Calculated properties

crystal & symmetry & case & method & remark & atomic volume [Å3/atom] & measured \\
\hline
LaGe & Cmcm & - & HSE06 hybrid DFT & - & 26.9 & - \\
Ba$_3$AsClBr$_2$ & P4/mmm & - & GGA-PBEsol & - & 38.7 & - \\
Si$_3$GeSn$_2$ & P3m1 & - & AM05 & - & 25.0 & - \\
Ru2AgCu4 & R3m & +2.25% biaxial strain in the (0001) plane & r2SCAN meta-GGA & - & 13.4 & - \\
LaYSi2O7 & C2 & C2 order with 100% unlike pairs & GGA-PBEsol & - & 13.6 & - \\
Ta$_2$O$_5$ & C2/m & +1.6% uniaxial strain parallel to [001] & r2SCAN meta-GGA & doubtful: it relaxed to a cell whose proportions differ from the given one's by over 8% & 17.7 & unstrained Ta2O5 (Pmmm): volume 12.73 Å³/atom (diffraction) \\
Ba3SrTa2O9 & P63/m & +1.6% biaxial strain in the (0001) plane & r2SCAN meta-GGA & - & 16.8 & unstrained Ba3SrTa2O9 (P63/m): volume 16.35 Å³/atom (diffraction) \\
corundum-type Ta$_2$Mg$_4$O$_9$ & P-3c1 & +1.5% (0001) biaxial strain & MACE-MPA-0 (machine-learned potential) & - & 11.4 & unstrained Ta2Mg4O9 (P-3c1): volume 10.82 Å³/atom (diffraction) \\
SnPbAl$_2$Rb$_2$ & P4mm & - & GGA-PBEsol & - & 32.1 & - \\
C$_{26}$H$_{12}$Br$_4$GaS$_{14}$ & P2$_1$/m & +0.8% (001) biaxial strain & r2SCAN+D3(BJ) & - & 16.0 & unstrained C26H12Br4GaS14 (P21/m): volume 16.26 Å³/atom (298 K, diffraction) \\
Al$_3$Co$_5$ & Cmmm & - & SevenNet-l3i5 (machine-learned potential) & - & 11.5 & - \\
Al$_4$Ga$_2$InSc$_3$Sb$_{10}$ & C2 & - & r2SCAN meta-GGA & - & 31.8 & - \\
Pb$_2$SrBaTe$_4$ & P2/m & - & HSE06 hybrid DFT & - & 37.7 & - \\
AlAu$_6$Co & P4/mmm & - & r2SCAN meta-GGA & not the ground state & 16.5 & - \\
Pt$_3$TeS$_3$Se$_2$ & P3m1 & - & rev-vdW-DF2 & - & 19.7 & - \\
Zn2EuSb2 & P-3m1 & - & GGA-PBEsol & - & 25.2 & - \\
SnPbSe$_2$ & P2$_1$/m & - & r2SCAN+rVV10 & - & 27.6 & - \\
GaCa$_2$Se$_4$ & P2$_1$/c & - & rev-vdW-DF2 & - & 25.9 & - \\
PdTiSi & P6$_3$mc & - & HSEsol & - & 14.7 & - \\
C$_4$Cl$_4$S$_3$ & P-1 & - & HSE06+D3(BJ) & - & 20.8 & volume 21.18 Å³/atom (180 K, diffraction) \\
Ni$_5$Si & Cmmm & treated as non-magnetic & GGA-PBEsol & - & 10.3 & - \\
Na2LiGaF6 & Fm-3m & - & DFT-LDA & - & 10.7 & - \\
AuPt$_3$Zr$_2$Hf$_2$ & Fmm2 & - & PET-MAD-S 1.6 (machine-learned potential) & - & 19.2 & - \\
CS$_2$ & Pnma & - & PET-OMat-S+D3(BJ) (machine-learned potential) & - & 25.9 & - \\
Mo4WAl & C2/m & +1% biaxial strain in the (001) plane & SevenNet-l3i5 (machine-learned potential) & - & 15.9 & - \\
FeMo$_2$B$_2$ & P4/mbm & +1.6% (110) biaxial strain & r2SCAN meta-GGA & - & 10.7 & unstrained FeMo2B2 (P4/mbm): volume 10.60 Å³/atom (diffraction) \\
As2PTe3 & Cm & - & rVV10 & - & 27.9 & - \\
Mn5V3 & Cmmm & - & MACE-MPA-0 (machine-learned potential) & - & 11.8 & - \\
Ir$_3$Cr & Pm-3m & +1.5% uniaxial strain parallel to [111] & r2SCAN meta-GGA & - & 13.9 & - \\
Y2OsPt3Si4 & P-4m2 & -2.4% biaxial strain in the (001) plane & r2SCAN meta-GGA & - & 16.5 & - \\
SnGeSi4 & Cm & - & PET-OMAD-S (machine-learned potential) & - & 22.5 & - \\
Fe$_2$TiSr$_3$O$_9$ & P4/mmm & +0.8% uniaxial strain parallel to [110] & r2SCAN meta-GGA & - & 11.6 & - \\